Computed values

Compound, Space group, Case, Functional, Calculated energy gap [eV], measured
Ca2 H1 N1, "P-3m1, trigonal", under uniaxial strain of -1% in the [0001] direction, PBE0, 3.25, -
Ir3NiGeSi3, Pm, -, revTPSS, 0.00, -
α-Bi2SeO5, -, biaxially strained by -4.5% in the (100) plane, HSE06, 4.00, -
S8 Sn3 Ti1, "R-3m, rhombohedral", -, PBE, 0.52, -
Hf2 N2 O1, "I4/mmm, tetragonal", -, PBE+U, 1.85, -
MoSeS, C2/m, +2% biaxial strain in the (100) plane, rVV10, 0.63, "MoSeS (P3m1): band gap 1.96 eV (film, 1 layer, 13 K, scanning tunnelling spectroscopy)"
N2 Si1 Zn1, "P3m1, trigonal", -, PBE0@PBE, 2.74, -
Ge3 Ni2 Pd2 Si1, "Pm, monoclinic", biaxially strained by -1% in the (001) plane, PBEsol, 0.00, -